crystal & symmetry & system & expt. & method & result \\
\hline
V$_{2}$W$_{2}$O$_{11}$ & C2/m & - & - & r2SCAN+rVV10 & density 5.49 g/cm3; signed distance to the hull of all other phases (positive above) 27 meV atom⁻¹; energy of cohesion 6.25 eV per atom \\
Ni$_{3}$Ga$_{3}$Si$_{4}$ & Im-3m & H$_{i}$ & - & r2SCAN meta-GGA & single-atom hydrogen binding energy in the host -1.15 eV; V(host + one H atom) − V(host) 7.1 Å³; net cell magnetic moment change ΔM for one added H atom 0.00 μ_B \\
RbBa$_{2}$Pt$_{8}$ & R3m & (01-12) slab & - & r2SCAN meta-GGA & surface energy 0.98 J/m^2 \\
RhAu$_{2}$Al$_{2}$ & I4/mmm & (0 0 1) slab, slab: large & - & r2SCAN meta-GGA & DFT-r2SCAN adsorption energy of atomic fluorine 0.35 eV \\
CaHf$_{15}$O$_{31}$ & P1 & - & - & r2SCAN meta-GGA & shear elastic modulus 80 GPa; Young's modulus (Y) 210 GPa \\
Mg$_{8}$Zn$_{3}$GaSe$_{12}$ & Cm & - & - & HSEsol & calculated bandgap 1.16 eV \\
TiGe$_{2}$O$_{6}$ & C2/c & - & - & GGA-PBEsol & net magnetization 0.00 μB/atom \\
NiPt3Si & Pmma & (012) surface & - & r2SCAN meta-GGA & surface energy 1.72 J/m^2 \\
Ta$_{4}$CN$_{3}$ & Fdd2 & - & - & r2SCAN meta-GGA & enthalpy of formation -1.09 eV per atom \\
Ta5Cr2C5 & I4/mmm & no spin & - & r2SCAN meta-GGA & density 13.09 g/cm3; energy of cohesion 7.60 eV per atom; total density of states (TDOS) at E$_{F}$ 0.441 per eV per atom \\
TiNb$_{15}$Co$_{16}$Ge$_{12}$Si$_{4}$ & I-43m & (1 0 0) slab, without spin polarization & - & r2SCAN meta-GGA & surface energy 2.64 J/m^2 \\
Tl2MoO4 & Fd-3m & - & Tl2MoO4 (P-3m1): volume = 19.68 Å³/atom (350 K, diffraction) & r2SCAN meta-GGA & V/N 19.0 Å³/atom \\
NiPtSi$_{4}$ & P4/mmm & - & - & r2SCAN meta-GGA & shear elastic modulus 37 GPa; Young's modulus (Y) 104 GPa \\
Ru$_{4}$SnGe$_{2}$Si & P1 & - & - & r2SCAN meta-GGA & shear elastic modulus 89 GPa; Young's modulus (Y) 230 GPa \\
CaPd3Se4 & Pm-3n & (100) surface & - & r2SCAN meta-GGA & vacuum work function 4.31 eV \\
Cd$_{2}$SnGeN$_{4}$ & Pmn2$_{1}$ & - & - & r2SCAN meta-GGA & K$_{0}$ 145 GPa \\
In$_{3}$SeS$_{4}$ & Cm & - & - & r2SCAN+rVV10 & enthalpy of formation -0.62 eV per atom \\
TiVN & I-4m2 & - & - & r2SCAN meta-GGA & enthalpy of formation -1.18 eV per atom \\
Ba$_{2}$SrLa$_{2}$Cu$_{2}$Ti$_{3}$O$_{15}$ & Pma2 & - & - & r2SCAN+U & highest magnetic moment on any atom 0.69 μ_B; μ$_{0M}$ 0.00 T; energy of the lowest non-ferromagnetic order relative to the ferromagnetic state -59 meV per magnetic atom \\
Fe2O3 & Pnnm & - & - & HSE06 hybrid DFT & signed distance to the hull of all other phases (positive above) 79 meV atom⁻¹ \\
NiCuBi6 & Pmn21 & (010) surface, no spin & - & r2SCAN meta-GGA & vacuum work function 3.67 eV \\
Mg4ZnO5 & C2/m & - & - & r2SCAN+rVV10 & net magnetization 0.00 μB/atom \\
YHfAu$_{5}$ & P4/nmm & - & - & r2SCAN meta-GGA & net magnetization 0.00 μB/atom \\
RbVO$_{3}$ & Pbcm & - & bulk modulus = 42.9 GPa (single crystal, linear P-V fit, diamond-anvil single-crystal XRD) & r2SCAN meta-GGA & K$_{0}$ 29 GPa \\